Computed values

We ran r²SCAN on K₂O₅S₂ (P2₁/m) and found that its lattice parameter a is 6.989 Å, its cell parameter along the b axis is 6.156 Å and its lattice parameter c is 7.519 Å. Experiment gives K2O5S2 (P21/m) a = 6.921, b = 6.16, c = 7.537 Å (single crystal, 298 K, single-crystal X-ray diffraction, on the paper's own axes).